Calculated properties

DFT-HSE06 predicts that defect chalcopyrite MnGa2Se4 has a volume of 25.6 Å³/atom. In the lab, it shows a volume of 24.76 Å³/atom (diffraction).

DFT-PBEsol gives Sr2Hg2InGa5 (space group No. 5) a formation energy of -0.42 eV/atom.